Task: estimate the DFT (PBEsol) result for the Ta-Cu-Al compound Ta₂CuAl in P4/mmm, tetragonal (remark: without LO-TO splitting).
Answer: highest Γ-point phonon frequency 309 cm⁻¹

Task: estimate the DFT (PBEsol) result for CsCl-type OsTi (remark: without LO-TO splitting).
Answer: highest Γ-point phonon frequency 234 cm⁻¹

Q: What does DFT (PBEsol) give for Sr₂NI in R-3m, rhombohedral (remark: without LO-TO splitting)?
A: The highest Γ-point phonon frequency is 351 cm⁻¹.

Q: What does DFT (PBEsol) give for Ca₃NTl in Pm-3m, cubic (remark: without LO-TO splitting)?
A: The highest Γ-point phonon frequency is 283 cm⁻¹.

Q: What does PBE+rVV10L give for AlBNAs in R3m, rhombohedral (remark: without LO-TO splitting)?
A: The highest Γ-point phonon frequency is 846 cm⁻¹.

Task: estimate the DFT (r2SCAN) result for nickel hafnium sulfide (Ni₃Hf₂S₂) in R-3m, rhombohedral (remark: without LO-TO splitting).
Answer: highest Γ-point phonon frequency 350 cm⁻¹

Q: What does PET-OMat-S (machine-learned potential) give for TaWCSi in Pmm2, orthorhombic (remark: without LO-TO splitting)?
A: The highest Γ-point phonon frequency is 588 cm⁻¹.

Task: estimate the PET-OMAD-S (machine-learned potential) result for Nb₂CAs MAX phase in P6₃/mmc, hexagonal (remark: without LO-TO splitting).
Answer: highest Γ-point phonon frequency 603 cm⁻¹

Task: estimate the DFT (PBE) result for HfSiC2 in P3m1 (remark: without LO-TO splitting).
Answer: highest Γ-point phonon frequency 768 cm⁻¹

Q: What does DFT (PBEsol) give for the Au-In compound AuIn₂ in Fm-3m, cubic (biaxial ε∥ = +1%, (111) plane) (remark: without LO-TO splitting)?
A: The highest Γ-point phonon frequency is 121 cm⁻¹.

When K2PtC2 (P-3m1) is measured, the highest zone-centre phonon is 1840 cm⁻¹ (powder, Raman).
Task: estimate the DFT (PBEsol) result for potassium platinum carbide (K₂PtC₂) in P-3m1, trigonal (remark: without LO-TO splitting).
Answer: highest Γ-point phonon frequency 1795 cm⁻¹

Q: What does DFT (PBEsol) give for AlB2-type VB₂ in P6/mmm, hexagonal (remark: without LO-TO splitting)?
A: The highest Γ-point phonon frequency is 945 cm⁻¹.

Task: estimate the MACE-MPA-0 (machine-learned potential) result for hafnium titanium niobium nitride (HfTiNbN₃) in I4mm, tetragonal (remark: without LO-TO splitting).
Answer: highest Γ-point phonon frequency 564 cm⁻¹

Task: estimate the DFT (PBEsol) result for C15 Au₂Na (remark: without LO-TO splitting).
Answer: highest Γ-point phonon frequency 208 cm⁻¹

Task: estimate the DFT (r2SCAN) result for the Nb-Ir compound NbIr₃ in Pm-3m, cubic (remark: without LO-TO splitting).
Answer: highest Γ-point phonon frequency 169 cm⁻¹

Task: estimate the DFT (PBEsol) result for half-Heusler ZnLiAs in F-43m, cubic (under an applied pressure of 8 GPa) (remark: without LO-TO splitting).
Answer: highest Γ-point phonon frequency 394 cm⁻¹

Task: estimate the PET-OMAD-S (machine-learned potential) result for PbSb2O6 in P-31m (remark: without LO-TO splitting).
Answer: highest Γ-point phonon frequency 619 cm⁻¹

Task: estimate the MEAM (force field) result for γ-TiAl in P4/mmm (+3% biaxial strain in the (001) plane, other dimensions held) (remark: without LO-TO splitting).
Answer: highest Γ-point phonon frequency 339 cm⁻¹

When unstrained Mg2Sn (antifluorite, Fm-3m) is measured, the highest zone-centre phonon is 221 cm⁻¹ (ceramic, 300 K, Raman spectroscopy).
Task: estimate the optB88-vdW result for antifluorite Mg2Sn in Fm-3m (+3% biaxial strain in the (001) plane, other dimensions held) (remark: without LO-TO splitting).
Answer: highest Γ-point phonon frequency 215 cm⁻¹

Q: What does PET-OMat-S (machine-learned potential) give for B2 LaMg in Pm-3m, cubic (remark: without LO-TO splitting)?
A: The highest Γ-point phonon frequency is 193 cm⁻¹.

In experiments on LiI (Fm-3m), the highest zone-centre phonon is 144 cm⁻¹ (film, far-infrared transmission).
Q: What does DFT (PBE) give for lithium iodide (LiI) in Fm-3m, cubic (uniaxial strain ∥ [001]: +1%) (remark: without LO-TO splitting)?
A: The highest Γ-point phonon frequency is 113 cm⁻¹.

In the lab, AlN (F-43m) shows a highest zone-centre phonon of 646 cm⁻¹ (film, infrared spectroscopic ellipsometry).
Task: estimate the DFT (PBEsol) result for 2H-AlN (biaxial ε∥ = -1.5%, (0001) plane) (remark: without LO-TO splitting).
Answer: highest Γ-point phonon frequency 728 cm⁻¹

When NaBr (Fm-3m) is measured, the highest zone-centre phonon is 135 cm⁻¹ (film, far-infrared transmission).
Task: estimate the PET-OMAD-S (machine-learned potential) result for rock-salt NaBr in Fm-3m (at 1.5 GPa) (remark: without LO-TO splitting).
Answer: highest Γ-point phonon frequency 157 cm⁻¹

Q: What does DFT (PBEsol) give for D022 Al₃Nb (remark: without LO-TO splitting)?
A: The highest Γ-point phonon frequency is 361 cm⁻¹.